{"compound": "Ta2WTe2Se4", "space_group": "P3m1, No. 156", "method": "r2SCAN+rVV10", "tungsten electric field gradient (V_zz) [×10²¹ V/m²]": -18.1, "η_Q(W)": 0.00}
{"compound": "Ru2Ga13", "space_group": "P-1", "method": "r2SCAN", "ruthenium electric field gradient (V_zz) [×10²¹ V/m²]": -2.17, "η_Q(Ru)": 0.38, "absolute value of eQV_zz/h at the ruthenium nucleus [MHz]": 24.1, "highest pure quadrupole resonance frequency of ruthenium [MHz]": 7.04}
{"compound": "β-lithium orthovanadate", "method": "r2SCAN", "vanadium electric field gradient (V_zz) [×10²¹ V/m²]": 1.19, "η_Q(V)": 0.03, "absolute value of eQV_zz/h at the vanadium nucleus [MHz]": 1.49, "highest pure quadrupole resonance frequency of vanadium [MHz]": 0.320, "observed": "quadrupole coupling = 1.44 MHz (for V, for ⁵¹V, at room temperature, by nuclear magnetic resonance, on a single crystal)"}
{"compound": "Sc6CoNi5", "space_group": "Cmmm, No. 65", "method": "r2SCAN", "cobalt electric field gradient (V_zz) [×10²¹ V/m²]": 0.13, "η_Q(Co)": 0.68, "absolute value of eQV_zz/h at the cobalt nucleus [MHz]": 1.33, "highest pure quadrupole resonance frequency of cobalt [MHz]": 0.272}
{"compound": "La2Pd6P3", "space_group": "P-62m, No. 189", "method": "r2SCAN", "lanthanum electric field gradient (V_zz) [×10²¹ V/m²]": 3.01, "η_Q(La)": 0.00, "absolute value of eQV_zz/h at the lanthanum nucleus [MHz]": 15.0, "highest pure quadrupole resonance frequency of lanthanum [MHz]": 3.21, "phosphorus electric field gradient (V_zz) [×10²¹ V/m²]": 0.93, "η_Q(P)": 0.32}
{"compound": "SrBiCuOSe2", "space_group": "P2_1/m, No. 11", "method": "r2SCAN", "oxygen electric field gradient (V_zz) [×10²¹ V/m²]": 8.80, "η_Q(O)": 0.01, "absolute value of eQV_zz/h at the oxygen nucleus [MHz]": 5.44, "highest pure quadrupole resonance frequency of oxygen [MHz]": 1.63}
{"compound": "ordered Sr0.5Ca0.5MnO3", "space_group": "I-42m, No. 121", "method": "r2SCAN+U", "strontium electric field gradient (V_zz) [×10²¹ V/m²]": -3.51, "η_Q(Sr)": 0.00, "absolute value of eQV_zz/h at the strontium nucleus [MHz]": 25.9, "highest pure quadrupole resonance frequency of strontium [MHz]": 4.32, "calcium electric field gradient (V_zz) [×10²¹ V/m²]": -2.09, "η_Q(Ca)": 0.00}
{"compound": "CoAu2(CN)8·8H2O", "space_group": "P-1", "method": "r2SCAN+rVV10", "cobalt electric field gradient (V_zz) [×10²¹ V/m²]": -16.4, "η_Q(Co)": 0.20, "absolute value of eQV_zz/h at the cobalt nucleus [MHz]": 166, "highest pure quadrupole resonance frequency of cobalt [MHz]": 35.5}